Computed values

With PET-OMat-S (machine-learned potential), we obtain for Ga3AlO6 (R3) (+4.5% biaxial strain in the (0001) plane) an E(ε) − E(0) of 50.66 meV atom⁻¹ and an average of the two in-plane principal stresses (tension taken as positive) of 17.57 GPa.
Calculations on InGaSeTe (Cm) (-0.75% biaxial strain in the (100) plane) with HSE06@PBE yield a theoretical minimum direct energy gap of 0.830 eV.
With GGA-PBE, we obtain for rhombohedral Sb (+2.25% biaxial strain parallel to (112̄0)) (remark: doubtful) an E(ε) − E(0) of 6.109 meV atom⁻¹.
With PET-MAD-S 1.6 (machine-learned potential), we obtain for cubic NSc (-0.75% biaxial strain parallel to (001)) an E(ε) − E(0) of 2.025 meV atom⁻¹ and an average of the two in-plane principal stresses (tension taken as positive) of -3.848 GPa.
Calculations on NiPtSi₄Zr₂ (Pm) (-1% biaxial strain parallel to (001)) with r²SCAN yield an electronic density of states near the Fermi level (within about 0.2 eV) of 0.250 states/eV per atom.
Calculations on Pb3C2Ge (I-4m2) with r²SCAN yield a volume per atom of 22.8 Å³/atom.
With GGA-PBE, we obtain for Cd₃SSeTe (Imm2) (+2% biaxial strain parallel to (001)) a longest Te bond length in the first coordination shell of 2.836 Å and a strain along the (001) plane normal of -2.863 %.
With GGA-PBEsol, we obtain for double perovskite Ba₂CoO₆W (+1.5% biaxial strain parallel to (001)) a volume per atom of 13.1 Å³/atom. As measured, unstrained Ba2CoO6W (Fm-3m) has a volume of 13.33 Å³/atom (diffraction).